IrGe (space group Pnma) by r²SCAN0 -> volume 15.2 Å³/atom; vs expt.: volume 15.37 Å³/atom (diffraction)
Bi2O2Se (space group I4/mmm) by HSE06 hybrid DFT -> volume 18.4 Å³/atom; vs expt.: volume 18.49 Å³/atom (diffraction)
KF (space group Fm-3m) by r²SCAN, at 300 K with vibrations -> volume 19.4 Å³/atom; vs expt.: volume 19.11 Å³/atom (diffraction)
type-II clathrate Na3Si17 by LAK -> volume 20.0 Å³/atom
PbCrO4 (space group P21/c) by HSE06 hybrid DFT -> volume 15.2 Å³/atom; vs expt.: volume 14.67 Å³/atom (diffraction)
HoAu3 (space group Pmmn) by HSEsol -> volume 18.9 Å³/atom; vs expt.: volume 19.13 Å³/atom (diffraction)
CaC2-type LaC2 by PET-MAD (a learned potential that was trained on r²SCAN), at its own relaxed structure and not DFT's -> volume 17.2 Å³/atom; vs expt.: volume 16.95 Å³/atom (diffraction)
H4B2O4 (space group P21/c) by r2SCAN meta-GGA -> volume 9.0 Å³/atom; vs expt.: volume 8.98 Å³/atom (273 K, diffraction)